Calculated properties

Compound & Symmetry & Case & Theory & Remark & Cell volume per atom [Å^3/atom] & experimental value \\
\hline
Rb2FeP2O7 & P-421m, #113 & - & PBE+U & - & 16.9 & - \\
LiAuI4 & P21/c, #14 & +1.5% (001) biaxial strain & PBE+D3(BJ) & - & 32.4 & unstrained LiAuI4 (P21/c): volume = 33.09 Å³/atom (diffraction) \\
HfSn2O6 & P-3m1, #164 & - & PBEsol & - & 10.9 & - \\
V6GeSi & Pm-3 & +1.2% uniaxial strain along [001] & SevenNet-l3i5 (machine-learned potential) & - & 13.3 & - \\
SnWO5 & I4mm, #107 & - & LDA & doubtful & 18.4 & - \\
Sn2Zn2S3Se & P3m1, #156 & - & PBEsol & - & 25.9 & - \\
TlAsSn2N4 & I-4, #82 & at 4 gigapascals & PBEsol & - & 15.2 & - \\
ordered NiSi0.25Ge0.75 & Pm, #6 & - & r²SCAN & - & 12.9 & - \\
Co4NiSi10 & I4/mmm & - & PBEsol & - & 12.6 & - \\
VNb3N4 & R-3m, #166 & at 15 gigapascals & PET-OMat-S (machine-learned potential) & - & 10.0 & - \\
Li6S2HI & C2, #5 & - & PBEsol+D3 & - & 17.2 & - \\
ordered In0.8Ga0.2N & R3m, #160 & - & PBEsol & - & 14.7 & - \\
zinc germanium nitride & P3m1, #156 & - & revPBE+D3(BJ) & - & 11.6 & ZnGeN2 (Pna21): volume = 11.40 Å³/atom (diffraction) \\
ordered SnS1.5Se0.5 & Cm, #8 & Cm-ordered, unlike-pair fraction 33% & r2SCAN+rVV10 & - & 23.9 & - \\
CrVAs2 & P-3m1, #164 & - & PET-OMat-S (machine-learned potential) & - & 15.8 & - \\
SrCaCu2O4 & I4/mmm, #139 & - & CHGNet 0.3.0 (machine-learned potential) & - & 12.8 & - \\